Computed values

With HSE, we obtain for zinc-blende TeZn (+1.5% biaxial strain parallel to (001)) a calculated smallest direct gap of 2.134 eV. Experiment gives unstrained TeZn (cubic, F-43m) a band gap of 2.28 eV (300 K, direct).
Calculations on zinc-blende InP (F-43m, #216) (-0.75% biaxial strain parallel to (111)) with PBEsol on HSE06 bands + spin-orbit coupling yield an electron mobility at 300 K (mean over directions) of 3630 cm²/(V s), an electron mobility at 300 K (in the strained plane, on average) of 3573 cm²/(V s), an electron mobility at 300 K (normal to the strained plane) of 3744 cm²/(V s), a hole mobility at 300 K (mean over directions) of 207.5 cm²/(V s), a hole mobility at 300 K (in the strained plane, on average) of 259.9 cm²/(V s) and a hole mobility at 300 K (normal to the strained plane) of 102.7 cm²/(V s). Experimentally, InP (F-43m) has an electron mobility of 4500 cm²/(V s) (6.3e+15 carriers per cm³, 298 K, Hall mobility, n-type). Experimentally, unstrained InP (F-43m) has a hole mobility of 150 cm²/(V s) (295 K).
With GW (G₀W₀@PBE), we obtain for B3 OZn (+2% biaxial strain parallel to (111)) a calculated smallest direct gap of 1.674 eV. Experiment gives unstrained OZn (zinc blende, F-43m) a band gap of 3.27 eV.
Calculations on HfZrC2 (I41/amd) with GGA-PBEsol yield a resistivity from phonons at 300 K (in the basal plane) of 15.40 μΩ cm, a resistivity from phonons at 300 K (along c) of 15.15 μΩ cm, an electron-phonon coupling constant λ of 0.172 and an electrons' mean free path at 300 K of 23.20 nm.
With GGA-PBEsol, we obtain for C15 Ir2Y a resistivity at 300 K of 73.4 μΩ cm.
Calculations on B2 OsTi with PET-OMAD-S (machine-learned potential) yield a volume of 14.3 Å³ per atom. Measurements on it find a volume of 14.61 Å³/atom (diffraction).
With optB88-vdW, we obtain for ordered Ta0.5Nb0.5B (P4/mmm, #123) a density of states within about 0.2 eV of the Fermi level of 0.204 states/eV per atom and a mean Fermi velocity of 5.352 10⁵ m/s.
Calculations on zinc-blende AlP (F-43m, #216) (-1% strain applied along the [001] axis) with PET-OMAD-S (machine-learned potential) yield a mean lattice thermal conductivity at 300 K of 85.59 W/(m K), a lattice thermal conductivity across the c axis at 300 K of 86.28 W/(m K), a lattice thermal conductivity along the c axis at 300 K of 84.22 W/(m K) and a mean lattice thermal conductivity at 300 K with a single isotope of each element of 85.59 W/(m K). As measured, unstrained AlP (F-43m) has a thermal conductivity of 0.9 W/(cm K) (300 K). As measured, unstrained AlP (cubic, F-43m) has a thermal conductivity of 92 W/(m K). As measured, unstrained AlP (zincblende, F-43m) has a thermal conductivity of 90 W/(m K) (298 K).